Simulation summary

Task: estimate the r2SCAN+U result for NiWSiO6 (space group I41/amd).
Answer: volume per atom 11 A^3/atom

Task: estimate the r2SCAN+rVV10 result for Ga3S7 (space group P21).
Answer: volume per atom 24 A^3/atom

Q: What does PBEsol give for Y2CdTi2S7 (space group C2/m)?
A: The volume per atom is 19 A^3/atom.

Task: estimate the r2SCAN result for V3Co2Ru6Zn (space group P-3m1).
Answer: volume per atom 13 A^3/atom

Task: estimate the r2SCAN result for Cr3Pt (space group Pm-3n).
Answer: volume per atom 14 A^3/atom
In the lab, it shows a volume of 13.08 Å³/atom (diffraction).

Q: What does r2SCANh give for SrFe2ScAsO3 (space group I4mm)?
A: The volume per atom is 15 A^3/atom.

Task: estimate the r2SCAN+rVV10 result for Sn2TeO6 (space group P21/c) (spin polarization neglected).
Answer: volume per atom 13 A^3/atom

Task: estimate the r2SCAN result for Hf2Mo2N (space group P4/mmm).
Answer: volume per atom 15 A^3/atom

Q: What does HSE06 give for zinc-blende gallium(III) arsenide (space group F-43m)?
A: The volume per atom is 23 A^3/atom.
In the lab, GaAs (F-43m) shows a volume of 22.59 Å³/atom (diffraction).

Task: estimate the PBEsol result for ThFe (space group P21/m).
Answer: volume per atom 20 A^3/atom

Task: estimate the r2SCAN result for Mo3Ni2Si3 (space group Cmcm).
Answer: volume per atom 13 A^3/atom

Q: What does r2SCAN+U+rVV10 give for NiSbO(PO4) (space group P21/c)?
A: The volume per atom is 12 A^3/atom.

Q: What does r2SCAN+rVV10 give for NiRh2Sb3 (space group P-6m2)?
A: The volume per atom is 18 A^3/atom.

Task: estimate the r2SCAN result for Sc3O5 (space group P1).
Answer: volume per atom 12 A^3/atom

Task: estimate the r2SCAN result for Ta8Mn7In5 (space group Pmmm).
Answer: volume per atom 17 A^3/atom

Task: estimate the r2SCAN result for Ge2TcO6 (space group P-31m).
Answer: volume per atom 10 A^3/atom

Task: estimate the r2SCAN result for MgMnGe (space group P4/nmm).
Answer: volume per atom 18 A^3/atom
Experimentally, it has a volume of 17.14 Å³/atom (diffraction).

Q: What does r2SCAN give for Nb4BN2 (space group Cmcm)?
A: The volume per atom is 12 A^3/atom.

Task: estimate the r2SCAN+rVV10 result for K5NaHg3PbSn2 (space group C2/m).
Answer: volume per atom 34 A^3/atom

Task: estimate the r2SCAN result for δ-chromium metal (spin polarization neglected).
Answer: volume per atom 11 A^3/atom
Experimentally, Cr (Im-3m) has a volume of 11.99 Å³/atom (diffraction).

Task: estimate the r2SCAN result for Th3Ir2Ga2 (space group Immm).
Answer: volume per atom 23 A^3/atom

Task: estimate the r2SCAN result for Hf(CO3)2 (hafnium(IV) carbonate) (space group Pa-3).
Answer: volume per atom 14 A^3/atom

Task: estimate the r2SCAN result for YScO3 (yttrium orthoscandate) (space group P63cm).
Answer: volume per atom 13 A^3/atom

Task: estimate the r2SCAN result for Cr3Mn3C (space group Fd-3m).
Answer: volume per atom 12 A^3/atom